We ran LDA on Cd<sub>4</sub>HgSe<sub>4</sub>Te (Imm2) (remark: without LO-TO splitting) and found that its highest phonon wavenumber at q = 0 (without LO–TO splitting) is 193 cm-1.
When AsN<sub>3</sub>Nb<sub>2</sub>Ta<sub>2</sub> (Pmm2) is calculated with HSE06, the theoretical VBM–CBM gap is 0.40 eV.
We ran PBEsol on ScCoPdIn (F-43m) (remark: without LO-TO splitting) and found that its highest phonon wavenumber at q = 0 (without LO–TO splitting) is 234 cm-1.
When Au (Im-3m) is calculated with r2SCAN, the cell volume per atom is 17.6 Å³/atom. In experiments on Au (Fm-3m), the volume is 16.96 Å³/atom (diffraction).
We ran r2SCAN on Ca<sub>2</sub>Co<sub>3</sub>FeSi<sub>4</sub> (C222) and found that its average distance from Co to its 4 nearest neighbors is 2.250 angstrom.
When beta-cristobalite O<sub>2</sub>Si (I-42d) is calculated with non-SCC DFTB (tight binding), the cell volume per atom is 14.1 Å³/atom. Measurements on O2Si (P3221) find a volume of 12.55 Å³/atom (diffraction).
When monoclinic Ag<sub>2</sub>CO<sub>3</sub> (P = 4 GPa) is calculated with HSE06, the theoretical VBM–CBM gap is 1.95 eV. Experiment gives Ag2CO3 (monoclinic, P21/m) at ambient pressure a band gap of 2.5 eV.
When CaHf<sub>2</sub>Pt<sub>3</sub> (P4/mmm) is calculated with PBEsol, the enthalpy of formation is -0.98 eV per atom.
When antiperovskite OPbSr<sub>3</sub> (Pm-3m) ((110) biaxial strain, ε<sub>∥</sub> = +2%, ε<sub>⊥</sub> = 0) is calculated with AM05 (remark: without LO-TO splitting), the highest phonon wavenumber at q = 0 (without LO–TO splitting) is 235 cm-1.
When wurtzite-derived N<sub>3</sub>PZn<sub>2</sub> (biaxially strained by +2% in the (010) plane) is calculated with PBEsol+D3(BJ)+U, the theoretical min. direct gap is 3.663 eV.
We ran PBEsol on Mn<sub>2</sub>SiSn (Cmmm) and found that its DOS near E<sub>F</sub> (about ±0.4 eV) is 0.968 states/eV per atom, its DOS spin polarization near E<sub>F</sub> is -33.14 %, its highest Gamma-point phonon wavenumber of the calculated cell is 335.5 cm-1 and its largest single-site spin moment (m<sub>max</sub>) is 1.094 μ_B.
When LaO<sub>6</sub>Pb<sub>2</sub>Ta (R-3) is calculated with r2SCAN+rVV10 (remark: doubtful), the harmonic average of the effective mass of holes over crystal directions is 0.827 mₑ.
We ran PBEsol on CoPd<sub>3</sub>Si<sub>8</sub> (Cmmm) and found that its DOS near E<sub>F</sub> (about ±0.4 eV) is 0.252 states/eV per atom.
We ran LDA on PdSnTe<sub>4</sub> (C2/m) and found that its enthalpy of formation is -0.23 eV per atom.
When NbSi<sub>2</sub> (Cmcm) is calculated with LDA+SOC, the DOS near E<sub>F</sub> (about ±0.2 eV) is 0.430 states/eV per atom.
We ran r2SCAN+SOC on Au<sub>2</sub>Mg<sub>3</sub>Zn (Cmmm) (remark: doubtful: it includes the strain energy of another functional's geometry) and found that its enthalpy of formation is -0.45 eV per atom.
When rock-salt AsIn (Fm-3m) (biaxially strained by +2% in the (001) plane) is calculated with GFN1-xTB (tight binding) (remark: without LO-TO splitting), the highest phonon wavenumber at q = 0 (without LO–TO splitting) is 211 cm-1. Measurements on unstrained AsIn (F-43m) find a highest zone-centre phonon of 215 cm⁻¹ (polycrystal, far-infrared reflectivity).
We ran PBEsol on S<sub>3</sub>SeSn<sub>2</sub> (R-3m) (biaxially strained by +1.2% in the (0001) plane) and found that its energy relative to the unstrained structure is 1.826 meV per atom and its average in-plane normal stress (+ tensile, − compressive) is 0.995 GPa.
When Mo<sub>2</sub>Zr<sub>3</sub> (R-3m) is calculated with r2SCAN+SOC, the cell volume per atom is 19.7 Å³/atom.
We ran r2SCAN on MoPtAl2 (P4/mmm) (-3% biaxial strain in the (001) plane, other dimensions held) and found that its DOS near E<sub>F</sub> (about ±0.2 eV) is 0.668 states/eV per atom, its average band velocity magnitude at E<sub>F</sub> is 3.293 10⁵ m/s, its energy relative to the unstrained structure is 37.45 meV per atom and its average in-plane normal stress (+ tensile, − compressive) is -14.78 GPa.
When Mg<sub>5</sub>SSe<sub>4</sub> (I4/mmm) (biaxially strained by +0.75% in the (001) plane) is calculated with evGW@r2SCAN, the theoretical VBM–CBM gap is 3.47 eV.
We ran PBEsol on OSr<sub>3</sub>Te<sub>2</sub> (P-3m1) and found that its cell volume per atom is 28.7 Å³/atom.
When RbZnLuBr6 (P312) is calculated with PBEsol, the harmonic average of the effective mass of holes over crystal directions is 1.569 mₑ, the isotropic shear modulus μ (Hill approximation) is 5.65 GPa, the Hill Young's modulus E<sub>H</sub> is 15.00 GPa, the second-order elastic constant C<sub>11</sub> is 30.61 GPa and the second-order elastic constant C<sub>12</sub> is 14.49 GPa.
We ran rMS-RPBEl on In<sub>5</sub>N<sub>3</sub>P<sub>2</sub> (R-3m) and found that its theoretical VBM–CBM gap is 0.00 eV.
We ran LDA on CCdN<sub>2</sub> (R-3m) (remark: without LO-TO splitting) and found that its highest phonon wavenumber at q = 0 (without LO–TO splitting) is 2055 cm-1.
We ran MACE-MPA-0 (machine-learned potential) on Nb<sub>3</sub>Ta (Cmcm) and found that its cell volume per atom is 18.3 Å³/atom.
We ran HISS on CaCoGe<sub>2</sub>Ru (I-4m2) and found that its theoretical VBM–CBM gap is 0.00 eV.
When PbHg2MgTe4 (No. 82) is calculated with r2SCAN, the enthalpy of formation is -0.40 eV per atom.
We ran PBEsol on AuCu<sub>3</sub>In<sub>8</sub> (Pm-3m) (remark: doubtful: differences from other cells or methods may come from unequal k-meshes, smearings or other settings) and found that its mean coefficient of linear thermal expansion at T = 300 K is 18.57 ×10⁻⁶ K⁻¹ and its heat-capacity-weighted average of the mode Grüneisen parameters at 300 K is 2.047.
When LaNiCuGa (R3m) (-1.5% uniaxial strain along [1-100]) is calculated with r2SCAN, the lowest zone-centre optic mode frequency (negative when imaginary) is 81.13 cm-1.
We ran LAK on AlS<sub>2</sub>Tl (I4/mcm) (remark: doubtful: it includes the strain energy of another functional's geometry) and found that its enthalpy of formation is -1.03 eV per atom.
When ReFeB2 (Amm2) is calculated with SevenNet-l3i5 (machine-learned potential), the cell volume per atom is 9.2 Å³/atom.